DFT results

With r²SCAN, we obtain for HgCdSTe (Pmm2, orthorhombic) (+0.8% biaxial strain in the (001) plane) (remark: doubtful: the gap is so narrow that the bands may be crossed or inverted) a computed band gap of 0.10 eV.

Calculations on NaRb₂P (P6₃/mmc, hexagonal) (+1.5% biaxial strain in the (0001) plane, other dimensions held) with HSE06 yield a computed minimum vertical band gap of 0.764 eV, an energy difference ΔE with respect to the unstrained lattice of 2.067 meV per atom and an average in-plane stress (tensile positive) of 0.623 GPa.

Calculations on Ca3Ta2O8 (C2/m) with r²SCAN (remark: doubtful: two programs disagree under PBEsol) yield an atomic volume of 14.6 Å^3/atom.

With HSE06+D3, we obtain for CS2 (Cmce) (at 6 GPa) a lowest optical phonon frequency at Γ (imaginary shown as negative) of 72.55 cm-1.

With PBEsol, we obtain for ordered In₀.₂Ga₀.₈N (R3m, rhombohedral) an atomic volume of 12.2 Å^3/atom.

With PBEsol, we obtain for ScLaNa₂SeS₃ (Pm, monoclinic) (on the lattice of Na2YScSeS3) (remark: without LO-TO splitting) an ω_max(Γ) of 299 cm-1.

With PBEsol, we obtain for MgGeN₂ (R3m, rhombohedral) a C33 of 299.5 GPa, a C44 of 51.77 GPa, a Poisson's ratio (Voigt–Reuss–Hill average) of 0.284, a polycrystalline longitudinal sound velocity of 7.303 km/s, a transverse elastic wave velocity in the polycrystal of 4.011 km/s and a Debye temperature from elastic constants of 581.7 K.

Calculations on Ag₂Cu₃Ir (P3̄m1, trigonal) with r²SCAN yield an electronic density of states near the Fermi level (within about 0.2 eV) of 0.518 states/eV per atom.

With PET-OMAD-S (machine-learned potential), we obtain for BiBa₂SbO₆ (R3̄, rhombohedral) (-2% biaxial strain in the (0001) plane) an atomic volume of 15.4 Å^3/atom. Experimentally, unstrained BiBa2SbO6 (R-3) has a volume of 15.66 Å³/atom (diffraction).

Calculations on PbSrP (P4/nmm, tetragonal) (at 1.5 GPa) with PET-MAD-S 1.6 (machine-learned potential) yield a lowest optical phonon frequency at Γ (imaginary shown as negative) of 28.52 cm-1.

Calculations on GaInAsSb (P2₁/m, monoclinic) with PBEsol yield an electronic density of states near the Fermi level (within about 0.2 eV) of 0.408 states/eV per atom.

Calculations on CdBe₂Mg₃Te₆ (Cm, monoclinic) with HSE06 yield a computed band gap of 2.92 eV.